trigonal Cs3Sb2Br9 (P-3m1, #164) | r2SCAN | volume 38.5 Å³ per atom [experimental value: volume 37.80 Å³/atom (diffraction)]
orthorhombic tridymite (SiO2) (C2221, #20), ε_biax = -1% in the (001) plane | PBEsol | volume 15.1 Å³ per atom [experimental value: unstrained SiO2 (C2221): volume 15.08 Å³/atom (diffraction)]
SnPb6S7 (R-3m, #166), under an applied pressure of 1.5 GPa | PBE | volume 26.1 Å³ per atom
CuLiO (Cmme, #67) | PBE | volume 12.8 Å³ per atom [experimental value: CuLiO (I4/mmm): volume 11.50 Å³/atom (diffraction)]
Zn4CoEu (Pmma, #51) | PBE+U | volume 18.2 Å³ per atom
GeSi2N4 (Cc, #9), uniaxially strained by +1.6% along [100] | SevenNet-0+D3(BJ) (machine-learned potential) | volume 10.2 Å³ per atom
Al8Te3Se3S2 (P3m1) | LDA | volume 25.4 Å³ per atom
high-temperature clinoenstatite (MgSiO3) (C2/c) | PET-OMAD-S (machine-learned potential) | volume 10.9 Å³ per atom [experimental value: MgSiO3 (Pbca): volume 10.42 Å³/atom (diffraction)]
H2PtO2 (P-3m1, #164) | LDA+U | volume 8.2 Å³ per atom
VNbTi2N4 (R3m, #160), ε_biax = +1.5% in the (10-10) plane | PBEsol | volume 9.6 Å³ per atom
Al2CuRh (P4/mmm, #123) | r2SCAN | volume 13.1 Å³ per atom
Al4N3P (P3m1, #156) | PBE+D3(BJ) (remark: doubtful: the cell may not be fully relaxed) | volume 17.2 Å³ per atom
SnHfO4 (R-3m, #166), under an applied pressure of 15 GPa | SevenNet-l3i5 (machine-learned potential) | volume 10.5 Å³ per atom
Ge (P43212, #96) | Tersoff (force field) | volume 21.8 Å³ per atom [experimental value: volume 20.45 Å³/atom (diffraction)]
ordered PbSi0.5Ge1.5 (Cm, #8) | LDA | volume 26.1 Å³ per atom
KNa4CrO4 (Pmn21) | PBE+U | volume 15.4 Å³ per atom
Ni2Co2Fe3 (Cm, #8), ε_biax = +1.5% in the (010) plane | EAM (force field) | volume 11.6 Å³ per atom
Sc2SnTe4 (I-4m2, #119) | PET-OMAD-S (machine-learned potential) | volume 29.9 Å³ per atom
SnHg2Se2Te (P3m1, #156), under an applied pressure of 1.5 GPa | PET-MAD-S 1.6 (machine-learned potential) | volume 25.6 Å³ per atom
ordered CoGa0.5Al0.5 (P4/mmm, #123) | PET-OMat-S (machine-learned potential) | volume 11.8 Å³ per atom
Pd3NiGe4 (Pm, #6), ε_biax = -1.2% in the (001) plane | MACE-MPA-0 (machine-learned potential) | volume 15.6 Å³ per atom
Cs2LiVO4 (Cmc21), -1% biaxial strain in the (001) plane | PBEsol | volume 18.2 Å³ per atom [experimental value: unstrained Cs2LiVO4 (Cmc21): volume 19.02 Å³/atom (diffraction)]
InGaO3 (R-3, #148) | PET-MAD-S 1.6 (machine-learned potential) | volume 11.1 Å³ per atom [experimental value: InGaO3 (P63/mmc): volume 11.42 Å³/atom (diffraction)]
ordered Mg0.5Zn0.5S0.5Se0.5 (P3m1, #156) | CHGNet 0.3.0 (machine-learned potential) | volume 23.4 Å³ per atom
Bi2SnMg (R3m, #160) | r2SCAN | volume 37.3 Å³ per atom
ZnPb2H6 (I4/mmm, #139) | PET-OMAD-S (machine-learned potential) | volume 10.9 Å³ per atom
SnPb2Ba3O9 (Cmmm, #65), under an applied pressure of 10 GPa | PET-OMAD-S (machine-learned potential) | volume 14.2 Å³ per atom
spinel In2ZnS4 | PBEsol | volume 21.1 Å³ per atom [experimental value: volume 21.21 Å³/atom (diffraction)]
TiPbCSn (P3m1), at 1 GPa | LDA (remark: doubtful) | volume 19.3 Å³ per atom
alpha-MgCl2 (R-3m, #166), ε_biax = +2% in the (0001) plane | PBE+D3(BJ) | volume 22.7 Å³ per atom [experimental value: unstrained MgCl2 (R-3m): volume 21.88 Å³/atom (diffraction)]
1T-TaSe2 (P-3m1), -1% biaxial strain in the (0001) plane | optB88-vdW | volume 22.4 Å³ per atom [experimental value: unstrained TaSe2 (P63/mmc): volume 21.75 Å³/atom (diffraction)]
YMg2CP (P4mm, #99) | PBEsol | volume 17.7 Å³ per atom